Calculations on Hf4S5TeSe2 in Cm with HSEsol yield a theoretical E_g of 0.60 eV.
Calculations on ScLuSi2O7 in C2, monoclinic (under biaxial strain of +1.6% in the (010) plane) with PW91 yield a theoretical E_g of 4.70 eV.
With rev-vdW-DF2, we obtain for ordered WReS0.5Se3.5 in P3m1, trigonal (fixed W2Sn2SSe7 cell) a theoretical E_g of 0.00 eV.
With AM05, we obtain for TiSiC2 in P3m1, trigonal (under biaxial strain of +1.6% in the (0001) plane) a theoretical E_g of 0.78 eV.
With HSE06@PBE, we obtain for SiC in P3m1, trigonal a theoretical E_g of 2.66 eV. In experiments on SiC (4H, P63mc), the band gap is 3.2 eV (300 K).
Calculations on ordered CdS0.5Se0.5 in P-4m2, tetragonal with HSEsol yield a theoretical E_g of 1.66 eV.
Calculations on MnS in R-3m, rhombohedral with WC yield a theoretical E_g of 0.60 eV.
With AM05, we obtain for BeCo2O3 in Imm2 (-3% biaxial strain in the (001) plane, other dimensions held) a theoretical E_g of 0.00 eV.
Calculations on WMo3S8 in Pmm2 (+1% biaxial strain in the (010) plane) with optB86b-vdW yield a theoretical E_g of 0.75 eV.
Calculations on Cu2S in Pn-3m, cubic with HSE06 hybrid DFT yield a theoretical E_g of 2.60 eV. In the lab, Cu2S (P21/c) shows a band gap of 1.2 eV (indirect).
With revTPSS, we obtain for PbCdSe2 in P-6m2, hexagonal (fixed CdSnSe2 cell) a theoretical E_g of 0.00 eV.
With AM05, we obtain for ordered Ge0.25Si0.75 in Cmcm, orthorhombic ([001] axis strained uniaxially by +1.5%) a theoretical E_g of 0.36 eV.
Calculations on ordered MoSe0.5Te1.5 in P3m1, trigonal ((0001)-plane biaxial strain: +2.4%, cell clamped out of plane) with HSE06@PBE yield a theoretical E_g of 0.85 eV.
With DFT (PBEsol), we obtain for ordered Cd0.2Zn0.8S in R3m, rhombohedral ([0001]–[1-100] shear strain: +1.5%) a theoretical E_g of 1.53 eV. Experimentally, Cd0.2Zn0.8S (alloy, F-43m) has a band gap of 3.25 eV (film, 190 nm, optical absorption).
Calculations on Al3Ga2NP4 in Cm, monoclinic with HSE06@PBE yield a theoretical E_g of 1.85 eV.
Calculations on TaHfCN in Pmm2 with r2SCAN meta-GGA yield a theoretical E_g of 0.00 eV.
With HSE06@PBE, we obtain for NbAlO4 in Cmmm, orthorhombic (under biaxial strain of +2% in the (001) plane) a theoretical E_g of 3.32 eV.
With DFT (PBEsol), we obtain for AlNiCu2 in Fm-3m, cubic (fixed Cu2NiSn cell) a theoretical E_g of 0.00 eV.
Calculations on MgSiAs2 in Pna21 (on the lattice of MgSiP2) with DFT (PBE) yield a theoretical E_g of 1.46 eV. In the lab, unstrained MgSiAs2 (I-42d) shows a band gap of 1.83 eV.
Calculations on hexagonal CdS (under uniaxial strain of -2.4% in the [11-20] direction, other dimensions fixed) with PBE0 yield a theoretical E_g of 2.72 eV. In experiments on unstrained CdS (greenockite, P63mc), the band gap is 2.4 eV.
With DFT-LDA, we obtain for Ga3B2As4Sb in R3m, rhombohedral (under biaxial strain of +1% in the (0001) plane) a theoretical E_g of 0.00 eV.
With PBE0@PBE, we obtain for ZrI4 in C2/c a theoretical E_g of 3.44 eV.
Calculations on Sn3S4Se2 in P-3m1 with HSE06 hybrid DFT yield a theoretical E_g of 1.50 eV.
With GW (G0W0@PBE), we obtain for SrMgO4 in I422, tetragonal a theoretical E_g of 4.67 eV.
Calculations on AlHf6SiC4 in P-6m2, hexagonal with AM05 yield a theoretical E_g of 0.00 eV.
Calculations on MoSe2 in R3m, rhombohedral (fixed MoS2 cell) with GW (G0W0@PBE) yield a theoretical E_g of 0.80 eV. Measurements on MoSe2 (3-layer polytype, R3m) find an optical gap of 1.51 eV (nanostructure, 2 layers, photoluminescence).
With HSE06 hybrid DFT, we obtain for a sheet of ordered W0.5Mo0.5O3 a theoretical E_g of 1.06 eV.
With revPBE, we obtain for Cr3MoO8 in P2/m, monoclinic ([001] axis strained uniaxially by -2.4%) a theoretical E_g of 0.00 eV.
With HSE06 hybrid DFT, we obtain for BaSrZrTiO6 in Pmm2 a theoretical E_g of 3.98 eV.
With HSE06@PBE, we obtain for Cd3SSe2 in R3, rhombohedral (under biaxial strain of +1% in the (0001) plane) a theoretical E_g of 1.52 eV.
Calculations on Ti2ZrPb3O9 in Pmm2, orthorhombic with HSEsol yield a theoretical E_g of 3.31 eV.
With HSE06 hybrid DFT, we obtain for low quartz (SiO2) (under uniaxial strain of +3% in the [1-100] direction, other dimensions fixed) a theoretical E_g of 7.50 eV. Measurements on unstrained SiO2 (hexagonal, P3121) find a band gap of 8.9 eV (direct).